First-principles data

crystal & space group & system & method & remark & result & expt. \\
\hline
AgNCO & P2$_1$/m & - & GAM & - & harmonic average of the effective mass of holes over crystal directions 1.640 m_0 & - \\
ordered Hf$_{2.5}$Zr$_{0.5}$AlC & Amm2 & - & r2SCAN+SOC & - & DOS near E$_F$ (about ±0.4 eV) 0.528 states/eV per atom & - \\
BaSr$_2$Zn & - & (110) surface slab, thickness ≈ 8 Å, indices referred to the ordered cell, La substituted for the outermost Ba & HSE12s+SOC & - & calculated energy gap 0.00 eV & - \\
Mn5Si3-type Zr5Si3 & P63/mcm & - & DFT (LDA) & - & DOS near E$_F$ (about ±0.4 eV) 0.551 states/eV per atom & - \\
MgZn2HgSeTe3 & Pm & - & DFT (r2SCAN) & - & formation enthalpy -0.67 eV atom⁻¹ & - \\
FeSi$_2$ (iron disilicide) & P4/mmm & (001)-oriented surface, 10.2-Å-thick slab & DFT (r2SCAN) & - & work function φ 5.59 eV & FeSi2 (Cmce): work function = 4.7 eV (film, ultraviolet photoelectron spectroscopy) \\
ScRh4Ga3 & R-3m & neutral Sc vacancy, 32-atom cell, from the pure elements & hybrid DFT (HSE06) & doubtful: it includes the strain energy of another functional's geometry & formation enthalpy 3.04 eV & - \\
Ti$_3$WRu$_4$ & R-3m & (11-20)-oriented surface, 6.5-Å-thick slab & DFT-PBEsol & - & E$_{surf}$ 2.59 J m⁻² & - \\
CaBiO$_2$Cl & P2$_1$/m & (010)-oriented surface, 4.1-Å-thick slab & DFT-PBEsol & - & calculated energy gap 3.20 eV & - \\
ZrRh3Zn2 & P-3m1 & (10-10) surface, 7.5 Å film & HSE03 & - & calculated energy gap 0.00 eV & - \\
Zr$_3$AlN & Cmcm & tantalum substituting for zirconium (TaZr) (14-fold site), 1 in every 18 substituted & optB88-vdW & doubtful: it includes the strain energy of another functional's geometry & ΔE$_{sub}$ 0.75 eV & - \\
CoPt$_2$Cu & R3m & - & AM05 & doubtful: it includes the strain energy of another functional's geometry & formation enthalpy 0.03 eV atom⁻¹ & - \\
TiW3 & Fm-3m & - & DFT (r2SCAN) & - & DOS near E$_F$ (about ±0.2 eV) 0.776 states/eV per atom; Fermi velocity averaged over the Fermi surface 5.868 10⁵ m/s & - \\
ordered Cs$_{0.5}$Rb$_{0.5}$BrF$_6$ & R-3m & - & TM & doubtful: it includes the strain energy of another functional's geometry & mixing energy relative to CsBrF$_6$ and RbBrF$_6$ in the R-3m structure 1.521 meV atom⁻¹ & - \\
IrNiRhAl$_4$ & Amm2 & - & HSE12s & - & DOS near E$_F$ (about ±0.4 eV) 0.278 states/eV per atom & - \\
ThOHCl & R-3m & two-dimensional structure, 2-layer & HSE06+D3(BJ) & doubtful & electron band mass 3.61 m_0 & - \\
Mn$_2$CoPtNi$_8$ & P2/m & - & DFT (r2SCAN) & - & DOS near E$_F$ (about ±0.4 eV) 0.811 states/eV per atom; spin polarization P close to the Fermi level -53.13 %; largest atomic spin magnetic moment 3.647 μB & - \\
Sn$_3$O$_4$ (tritin tetraoxide) & P2$_1$/c & tantalum substituting for tin (TaSn) (3-fold site), 1 in every 12 substituted & HISS & - & calculated ε(lowest unoccupied) − ε(highest occupied) 1.591 eV; total magnetic moment per cell 1 μB & - \\
V$_3$Co$_7$ & C2/m & chromium substituting for vanadium (Cr$_{\mathrm{V}}$) (next to 12 Co), 1 in every 9 substituted & hybrid DFT (HSE06) & - & DOS near E$_F$ (about ±0.4 eV) 0.457 states/eV per atom & - \\
SrCaNCl & R3m & (11-20)-oriented surface, 7.5-Å-thick slab & revTPSS & - & calculated energy gap 1.19 eV & - \\
Y5AgIn4 & P4/mmm & Cd substituting for In (14-fold site), 1 in 16 & DFT (LDA) & - & DOS near E$_F$ (about ±0.4 eV) 0.750 states/eV per atom & - \\
AgAl & P21/m & (001) surface, 19.9 Å film & hybrid DFT (HSE06) & - & calculated energy gap 0.00 eV & - \\
Cu$_2$ZnSiSSe$_3$ & P1 & neutral selenium vacancy (VSe) (site 1 of 2), 40-atom host supercell, chemical potentials taken from the elemental phases & MACE-MPA-0 (machine-learned potential) & - & formation enthalpy 2.46 eV & - \\
NbVB & I4/mmm & - & r2SCAN+D3(BJ) & - & DOS near E$_F$ (about ±0.2 eV) 0.435 states/eV per atom & - \\